How well do first-principles methods describe CsGaBP2O8(OH) (P21/c)?

Volume: calculated: r²SCAN 12.7 Å³/atom | expt.: 12.50 Å³/atom (295 K, diffraction)